First-principles data

LaSc2H3At6 [Cm, #8] | DFT-LDA | calculated bandgap energy: 1.8 eV
Ti6HfAl [P-6m2, #187], +1% biaxial strain parallel to (0001), zero out-of-plane strain | HSE06 hybrid DFT | D(E) averaged from about 0.2 eV below to about 0.2 eV above EF: 0.583 states/eV per atom | total energy per atom referenced to zero strain: 3.159 meV atom⁻¹ | direction-averaged in-plane stress σip (positive for tension): 2.791 GPa
ordered Ge0.7Sn0.3 [Imm2, #44] | DFT (PBEsol) | K0: 57 GPa
Zn6Te5Se [Cm, #8] | GW (G0W0 from HSE06) | calculated bandgap energy: 2.3 eV
Ni2CuIn4 [I4/mmm, #139] | DFT (PBEsol) | elastic stiffness constant C44: 55.61 GPa | ν (Hill average): 0.317 | longitudinal acoustic velocity (polycrystalline average): 4.323 km s⁻¹ | shear sound speed (polycrystalline): 2.238 km s⁻¹ | Debye temperature ΘD from the average sound velocity: 289.2 K
ScAgTe2 [P-3m1, #164] | r²SCAN+D3(BJ) | ΔEf: -0.9 eV atom⁻¹
CuScS2 [I-42d, #122], +2.25% [001]/[110] shear strain | DFT (PBEsol) | total energy per atom referenced to zero strain: 0.491 meV atom⁻¹ | τ_shear: 0.346 GPa
ZrS2Br2 [C2/m, #12], -1% (001) biaxial strain | r²SCAN+D3(BJ) | calculated bandgap energy: 1.7 eV
KSr2Nb3O10 [P4/mmm, #123] | DFT (PBEsol) (remark: without LO-TO splitting) | highest optical phonon frequency at Γ: 928 cm⁻¹
ordered Ga0.2Al0.8P [I-4, #82] | PET-MAD-S 1.6 (machine-learned potential) (remark: without LO-TO splitting) | highest optical phonon frequency at Γ: 434 cm⁻¹
Ca6PtAg [Amm2, #38], uniaxial ε_[010] = +2.25%, ε⊥ = 0 | r²SCAN+SOC | D(E) averaged from about 0.2 eV below to about 0.2 eV above EF: 0.686 states/eV per atom | total energy per atom referenced to zero strain: 2.215 meV atom⁻¹ | applied uniaxial stress (σ > 0 for tension): 0.999 GPa
ordered Mg0.25Hg0.75S0.5Te0.5 [R3m, #160] | r2SCAN meta-GGA | lowest q = 0 optical phonon frequency ν_opt (minus sign if imaginary): 17.16 cm⁻¹
RuPtO4 [Cmmm, #65], +2.4% (001) biaxial strain | DFT (PBEsol) (remark: without LO-TO splitting) | highest optical phonon frequency at Γ: 681 cm⁻¹
Pb3SnSe4 [P4/mmm] | PET-OMat-S (machine-learned potential) | average volume per atom: 29 Å3/atom
ordered Sn0.25Si0.75 [Cmcm, #63], -2% (001) biaxial strain | GFN1-xTB (tight binding) | total energy per atom referenced to zero strain: 8.488 meV atom⁻¹ | direction-averaged in-plane stress σip (positive for tension): -2.904 GPa
SrPtZn [P-6m2, #187] | r2SCAN meta-GGA | ρab (phonon-limited, 300 K): 8.987 μΩ-cm | phonon-limited electrical resistivity ρc at 300 K: 22.52 μΩ-cm | EPC constant λ: 0.249 | electron mean free path (EMFP) at 300 K: 15.17 nm
CaZn4S5 [I-4m2] | DFT (PBEsol) | average volume per atom: 21 Å3/atom
ordered Sn0.125Si0.875C [F-43m, #216] | r2SCAN meta-GGA | ΔEf: -0.2 eV atom⁻¹
ZnGaNO [Pmc21], on the lattice of ZnAlNO | GLLB-SC | calculated lowest direct band-gap energy E_dir: 2.869 eV
Hf3PbO8 [Immm, #71], -1% (001) biaxial strain | HSE06 hybrid DFT | calculated lowest direct band-gap energy E_dir: 3.146 eV
C15 LuIr2 | HSE06 hybrid DFT | calculated bandgap energy: 0.0 eV [experiment: band gap 0 eV (a metal, no gap)]
SnTiS2Se2 [P3m1, #156], under 6 GPa pressure | rVV10 | average volume per atom: 21 Å3/atom
PtNiCuAl3 [P3m1, #156] | vdW-DF-C09 | D(E) averaged from about 0.2 eV below to about 0.2 eV above EF: 0.253 states/eV per atom
CuAl2-type FeSn2 | WC (remark: not the ground state) | D(E) averaged from about 0.4 eV below to about 0.4 eV above EF: 0.654 states/eV per atom | spin polarisation in the vicinity of the Fermi level: -27.46 % | maximum local spin moment: 1.814 μB [experiment: ordered moment 1.64 μB (C16 (CuAl2 type), for Fe, 5 K)]